First-principles data

* Ge5Si9 in Cm: GFN1-xTB (tight binding) (remark: doubtful) me* 0.35 mₑ
* Al1 N4 Sc3 in R-3m, No. 166: PET-OMAD-S (machine-learned potential) atomic volume 10.4 Å^3/atom
* Ge4 S2 Se1 Te1 in Pm, No. 6, +1% (001) biaxial strain: HSE06@PBE calculated minimum vertical band gap 0.618 eV
* B1 In1 Sb2 in R3m, No. 160: r2SCAN ρ 5.827 g/cm3, average nearest-neighbor distance 2.442 Å, lattice parameter a 4.148 Å, c-axis lattice parameter 21.18 Å, mean first-shell distance at the Sb site 2.436 Å
* MoSiC2 in P-4m2, +2% biaxial strain in the (001) plane: PET-OMAD-S (machine-learned potential) strain energy per atom 5.764 meV/atom, mean in-plane stress (negative in compression) 3.933 GPa
* Nb2 S5 in I4/mmm, No. 139: MACE-MPA-0 (machine-learned potential) GH 11.52 GPa, aggregate Young's modulus Y (VRH) 32.05 GPa, c11 69.30 GPa, c12 55.38 GPa, c13 36.23 GPa, c33 56.10 GPa
* Se2 Sr1 Ta1 in P-6m2, No. 187: PBEsol ρ 6.911 g/cm3, average nearest-neighbor distance 2.715 Å, lattice parameter a 3.579 Å, c-axis lattice parameter 9.239 Å, mean distance d_avg of the 2 nearest atoms from the Sr site 3.020 Å
* O3 Sr1 Ti1 in R3m, No. 160: PET-MAD-S 1.6+D3(BJ) (machine-learned potential) (remark: without LO-TO splitting) highest optical phonon frequency at Γ 535 1/cm [experimental value: O3 Sr1 Ti1 (cubic perovskite, Pm-3m): highest zone-centre phonon 546 cm⁻¹ (earlier experimental reports)]
* Se4 Sn1 V1, sheet: PBEsol (remark: doubtful) net magnetic moment μ 0.11 μB/atom
* O6 Sn2 Ti1 Zr1 in P4/mmm, No. 123: HSEsol calculated minimum vertical band gap 2.148 eV
* Al2 N1 P1 in P-6m2, No. 187: PBE+D3(BJ) calculated Eg 0.33 eV
* In4Br7 in R-3m: MS2 calculated Eg 2.51 eV
* Ca1 N2 in I4/mmm, No. 139: r2SCAN (remark: without LO-TO splitting) highest optical phonon frequency at Γ 1587 1/cm
* rock-salt CdTe: LAK atomic volume 30.2 Å^3/atom [experimental value: CdTe (F-43m): volume 34.01 Å³/atom (diffraction)]
* Mn1 Ni2 Pt1 in C2/m, No. 12: PBEsol calculated Eg 0.00 eV
* S8 Se2 Sn4 Zr1 in P3m1, No. 156, +1.5% (0001) biaxial strain: r2SCAN+rVV10 calculated minimum vertical band gap 1.421 eV
* Au3Zn in R-3m: PET-OMat-S (machine-learned potential) lowest optical phonon frequency at Γ (imaginary shown as negative) 40.81 1/cm
* Mg1 O4 Sn1 Zn2 in P-42m, No. 111: PBE ρ 5.021 g/cm3, average nearest-neighbor distance 2.057 Å, lattice parameter a 4.851 Å, c-axis lattice parameter 4.747 Å, mean distance d_avg of the 4 nearest atoms from the Sn site 2.249 Å
* Bi1 O6 Sr2 Ta1 in I4/m, No. 87: MACE-MPA-0 (machine-learned potential) lowest optical phonon frequency at Γ (imaginary shown as negative) -114.5 1/cm
* Al3 As3 Ga1 Sb1 in R3m, No. 160: PBEsol atomic volume 24.4 Å^3/atom
* HfSiO4 in P21: HSE06@PBE calculated minimum vertical band gap 6.336 eV
* Nb1 O4 V1 in Cmmm, No. 65, (001) biaxial strain, ε∥ = +3.6%, ε⊥ = 0: PBEsol net magnetic moment μ 0.30 μB/atom
* Mo1 N2 W1 in P-3m1, No. 164, strained +2.25% in shear between [1-100] and [0001]: revTPSS calculated Eg 0.00 eV
* Cd1 O4 Zn3 in R3m, No. 160: MACE-MPA-0 (machine-learned potential) heat of formation -1.43 eV/atom